{"formula": "PtSnS", "sg": "P213", "xc": "DFT (r2SCAN)", "nearest neighbours (Pt–S) [Å]": 2.51, "nearest neighbours (Sn–S) [Å]": 2.54}
{"formula": "ScAg3Zn2", "sg": "P63/mmc", "xc": "DFT (r2SCAN)", "plasma frequency [eV]": 5.66, "rms Fermi velocity [×10⁵ m/s]": 6.76, "resistivity times mean free path [×10⁻¹⁶ Ω m²]": 10.6, "lowest plasma frequency [eV]": 5.41, "highest plasma frequency [eV]": 6.13, "resistivity times mean free path along best axis [×10⁻¹⁶ Ω m²]": 9.59}
{"formula": "BaMgInAl2", "sg": "Imm2", "xc": "DFT (r2SCAN)", "field gradient Vzz (Ba) [×10²¹ V/m²]": 4.52, "field gradient's asymmetry (Ba)": 0.09, "quadrupole coupling size (Ba) [MHz]": 25.8, "highest NQR line (Ba) [MHz]": 12.9, "field gradient Vzz (Mg) [×10²¹ V/m²]": -1.22, "field gradient's asymmetry (Mg)": 0.33}
{"formula": "K2Tl2Se2S", "sg": "C2/m", "xc": "r²SCAN+rVV10", "band centre from the valence band top (filled shells, Se 4p) [eV]": -2.18, "electrons per atom (filled shells, S 3p)": 4.8, "band centre from the valence band top (filled shells, S 3p) [eV]": -2.19}
{"formula": "Ba2LaGaTe5", "sg": "P-1", "xc": "r²SCAN+rVV10", "band centre from the valence band top (filled shells, Ga 4s) [eV]": -6.96, "electrons per atom (filled shells, Ga 4p)": 2.0, "electrons per atom (filled shells, Te 5s)": 1.8, "band centre from the valence band top (filled shells, Te 5s) [eV]": -10.23, "electrons per atom (filled shells, Te 5p)": 4.8, "band centre from the valence band top (filled shells, Te 5p) [eV]": -1.70}
{"formula": "PdSiS3", "sg": "C2/m", "xc": "r²SCAN+rVV10 shifted to the HSE06 gap", "refractive index at long wavelengths": 2.59, "electronic permittivity": 6.71, "refractive index at 589 nm": 2.81, "birefringence at long wavelengths": 0.484, "birefringence at 589 nm": 0.596, "onset of direct absorption at 1 per μm [eV]": 2.71}
{"formula": "La3ZnAl2", "sg": "P4/mmm", "xc": "DFT (r2SCAN)", "absorption of a small sphere in water (400 to 700 nm) [μm²/μm³]": 14, "absorption of a small sphere in water (700 to 1350 nm) [μm²/μm³]": 3.6}
{"formula": "beta-TeO2", "sg": "Pbca", "xc": "hybrid DFT (HSE06)", "calculated band gap [eV]": 3.29, "experiment": "optical gap = 3.7 eV (optical absorption)"}